First-principles data

r2SCAN meta-GGA gives CuAl (space group Pm-3m) (+2.4% biaxial strain in the (001) plane, other dimensions held) (remark: without LO-TO splitting) a highest-frequency Γ mode without LO–TO splitting of 237 cm^-1.
PET-MAD-S 1.6 (machine-learned potential) gives VMo2TiSi4 (space group Pmm2) (remark: without LO-TO splitting) a highest-frequency Γ mode without LO–TO splitting of 426 cm^-1.
PBEsol+SOC predicts that MoWTaP3 (space group R3) has a calculated bandgap energy of 0.00 eV.
rev-vdW-DF2 predicts that HfZnN2 (space group P3m1) (uniaxially strained by +4.5% along [0001]) has a mean atomic volume of 12.4 Å³ per atom.
HSE06 hybrid DFT predicts that BeSe (space group P42/mnm) has a formation energy from the elements of -0.88 eV/atom.
r2SCAN+D3(BJ) gives Pt2SnHfSe8 (space group P2/m) (uniaxially strained by +2.4% along [100]) a lattice constant a of 6.539 Å, a cell length b of 3.744 Å, a lattice parameter c of 11.71 Å, a density of 7.641 g/cm^3, a mean nearest-neighbor separation of 2.562 Å and a shortest bond length from Se to its first coordination sphere of 2.518 Å.
optB88-vdW predicts that In5Al3Sb8 (space group R3m) (remark: doubtful: the gap is so narrow that the bands may be crossed or inverted) has a calculated smallest valence-to-conduction band gap at the same k-point of 0.045 eV.
DFT (PBEsol) predicts that GaIn4As5 (space group Imm2) (under uniaxial strain of -3% in the [100] direction, other dimensions fixed) (remark: without LO-TO splitting) has a highest-frequency Γ mode without LO–TO splitting of 252 cm^-1. When unstrained In0.8Ga0.2As (alloy, F-43m) is measured, the highest zone-centre phonon is 250 cm⁻¹ (far-infrared reflectivity).